First-principles data

Rb3Ir2H9 [P63/mmc] / r²SCAN / rate of change of the band gap with pressure: 15.2 meV/GPa / computed ∂Eg/∂(ln V): -0.29 eV / computed direct band gap deformation potential ∂Eg,dir/∂ln V: -0.55 eV / incompressibility K: 19.2 GPa
triclinic FeSi₄As₄ [No. 1] / r²SCAN / rate of change of the band gap with pressure: 6.4 meV/GPa / computed ∂Eg/∂(ln V): -0.64 eV / computed direct band gap deformation potential ∂Eg,dir/∂ln V: -1.06 eV / incompressibility K: 99.4 GPa
La2ZnMoO6 [P-1] / r²SCAN+U / rate of change of the band gap with pressure: -1.7 meV/GPa / computed ∂Eg/∂(ln V): 0.25 eV / computed direct band gap deformation potential ∂Eg,dir/∂ln V: 0.81 eV / fractional change in magnetic moment per fractional change in volume: 0.19 / incompressibility K: 150 GPa
triclinic SbBO₃ [No. 2] / r²SCAN+rVV10 / rate of change of the band gap with pressure: -136 meV/GPa / computed ∂Eg/∂(ln V): 3.72 eV / computed direct band gap deformation potential ∂Eg,dir/∂ln V: 4.96 eV / incompressibility K: 27.3 GPa
CuInF5 [C2/c] / r²SCAN / rate of change of the band gap with pressure: -11.3 meV/GPa / computed ∂Eg/∂(ln V): 0.84 eV / computed direct band gap deformation potential ∂Eg,dir/∂ln V: 0.76 eV / fractional change in magnetic moment per fractional change in volume: 0.03 / incompressibility K: 74.7 GPa
orthorhombic SrPdP₂O₇ [No. 74] / r²SCAN / rate of change of the band gap with pressure: -36.0 meV/GPa / computed ∂Eg/∂(ln V): 2.36 eV / computed direct band gap deformation potential ∂Eg,dir/∂ln V: 2.32 eV / incompressibility K: 65.6 GPa
pyrochlore Lu₂Mn₂O₇ / r²SCAN+U / rate of change of the band gap with pressure: 22.4 meV/GPa / computed ∂Eg/∂(ln V): -4.82 eV / computed direct band gap deformation potential ∂Eg,dir/∂ln V: -5.33 eV / fractional change in magnetic moment per fractional change in volume: 0.60 / incompressibility K: 216 GPa
tetragonal Cs₂GeBr₂Cl₄ [No. 139] / r²SCAN+rVV10 / rate of change of the band gap with pressure: -143 meV/GPa / computed ∂Eg/∂(ln V): 2.22 eV / computed direct band gap deformation potential ∂Eg,dir/∂ln V: 2.22 eV / incompressibility K: 15.5 GPa
rhombohedral Al₄C₃ / r²SCAN / rate of change of the band gap with pressure: -1.5 meV/GPa / computed ∂Eg/∂(ln V): 0.26 eV / computed direct band gap deformation potential ∂Eg,dir/∂ln V: 0.17 eV / incompressibility K: 171 GPa [observed: bulk modulus 233 GPa]
rhombohedral CoSnO₃ [No. 161] / r²SCAN+U / rate of change of the band gap with pressure: 19.9 meV/GPa / computed ∂Eg/∂(ln V): -3.80 eV / computed direct band gap deformation potential ∂Eg,dir/∂ln V: -3.92 eV / fractional change in magnetic moment per fractional change in volume: 0.08 / incompressibility K: 191 GPa
LaBiO3 [R3c] / r²SCAN / rate of change of the band gap with pressure: 13.5 meV/GPa / computed ∂Eg/∂(ln V): -0.53 eV / computed direct band gap deformation potential ∂Eg,dir/∂ln V: 0.22 eV / incompressibility K: 39.4 GPa
triclinic PdAu₂F₆ [No. 2] / r²SCAN+rVV10 / rate of change of the band gap with pressure: -38.0 meV/GPa / computed ∂Eg/∂(ln V): 1.59 eV / computed direct band gap deformation potential ∂Eg,dir/∂ln V: 0.83 eV / incompressibility K: 41.9 GPa
cubic Pr₂Ru₂O₇ [No. 227] / r²SCAN (remark: 4f levels left out; 4f moments left out) / rate of change of the band gap with pressure: -2.5 meV/GPa / computed ∂Eg/∂(ln V): 0.50 eV / computed direct band gap deformation potential ∂Eg,dir/∂ln V: 0.11 eV / fractional change in magnetic moment per fractional change in volume: 0.51 / incompressibility K: 197 GPa
tetragonal Cs₂HgPdCl₆ [No. 139] / r²SCAN+rVV10 / rate of change of the band gap with pressure: -225 meV/GPa / computed ∂Eg/∂(ln V): 5.04 eV / computed direct band gap deformation potential ∂Eg,dir/∂ln V: 4.00 eV / incompressibility K: 22.4 GPa
AgCuGeSe3 [Cc] / r²SCAN / rate of change of the band gap with pressure: -0.2 meV/GPa / computed ∂Eg/∂(ln V): 0.01 eV / computed direct band gap deformation potential ∂Eg,dir/∂ln V: 0.35 eV / incompressibility K: 58.8 GPa
monoclinic C₁₃H₁₃OP [No. 7] / r²SCAN+rVV10 / rate of change of the band gap with pressure: -123 meV/GPa / computed ∂Eg/∂(ln V): 1.49 eV / computed direct band gap deformation potential ∂Eg,dir/∂ln V: 1.02 eV / incompressibility K: 12.2 GPa
stannite Cu₂HgGeS₄ / r²SCAN / rate of change of the band gap with pressure: 36.6 meV/GPa / computed ∂Eg/∂(ln V): -2.80 eV / computed direct band gap deformation potential ∂Eg,dir/∂ln V: -2.80 eV / incompressibility K: 76.6 GPa
cubic CuAlCr₄S₈ [No. 216] / r²SCAN / rate of change of the band gap with pressure: -25.7 meV/GPa / computed ∂Eg/∂(ln V): 2.53 eV / computed direct band gap deformation potential ∂Eg,dir/∂ln V: 2.45 eV / fractional change in magnetic moment per fractional change in volume: 0.43 / incompressibility K: 98.4 GPa
orthorhombic In₂VO₅ [No. 63] / r²SCAN+U / rate of change of the band gap with pressure: -6.3 meV/GPa / computed ∂Eg/∂(ln V): 1.06 eV / computed direct band gap deformation potential ∂Eg,dir/∂ln V: 1.03 eV / fractional change in magnetic moment per fractional change in volume: 0.51 / incompressibility K: 167 GPa
orthorhombic K₂SnTe₃ [No. 64] / r²SCAN+rVV10 / rate of change of the band gap with pressure: -52.4 meV/GPa / computed ∂Eg/∂(ln V): 0.97 eV / computed direct band gap deformation potential ∂Eg,dir/∂ln V: 0.61 eV / incompressibility K: 18.6 GPa
olivine FePO4 [Pnma] / r²SCAN+U / rate of change of the band gap with pressure: -14.1 meV/GPa / computed ∂Eg/∂(ln V): 0.85 eV / fractional change in magnetic moment per fractional change in volume: 0.04 / incompressibility K: 60.3 GPa [observed: FePO4 (P3121): bulk modulus 24.2 GPa (high-pressure neutron powder diffraction)]
tetragonal Ba₂CuIrO₆ [No. 87] / r²SCAN / rate of change of the band gap with pressure: -3.4 meV/GPa / computed ∂Eg/∂(ln V): 0.38 eV / computed direct band gap deformation potential ∂Eg,dir/∂ln V: 0.09 eV / fractional change in magnetic moment per fractional change in volume: -0.14 / incompressibility K: 112 GPa
orthorhombic BaFeN₃ [No. 63] / r²SCAN / rate of change of the band gap with pressure: -20.5 meV/GPa / computed ∂Eg/∂(ln V): 1.61 eV / computed direct band gap deformation potential ∂Eg,dir/∂ln V: 0.37 eV / fractional change in magnetic moment per fractional change in volume: 1.06 / incompressibility K: 78.5 GPa
rhombohedral Rb₂LiGaF₆ [No. 166] / r²SCAN / rate of change of the band gap with pressure: 109 meV/GPa / computed ∂Eg/∂(ln V): -5.12 eV / computed direct band gap deformation potential ∂Eg,dir/∂ln V: -5.12 eV / incompressibility K: 46.8 GPa